Computed values

When Sc2AlN3 (C2/c) is calculated with PET-OMat-S (machine-learned potential), the volume is 10.6 Å³/atom.
When aluminum orthotantalate (C2/m) (-1.2% biaxial strain in the (001) plane) is calculated with GGA-PBEsol, the volume is 11.6 Å³/atom. Experimentally, unstrained AlTaO4 (C2/m) has a volume of 11.73 Å³/atom (diffraction).
We ran AM05 on B27 titanium monosilicide (-1.5% uniaxial strain along [001]) and found that its volume is 14.4 Å³/atom.
We ran GGA-PBEsol on rock-salt lead monotelluride (Fm-3m) (-0.5% biaxial strain in the (001) plane) and found that its volume is 33.1 Å³/atom. In experiments on unstrained PbTe (Fm-3m), the volume is 33.61 Å³/atom (298 K, diffraction).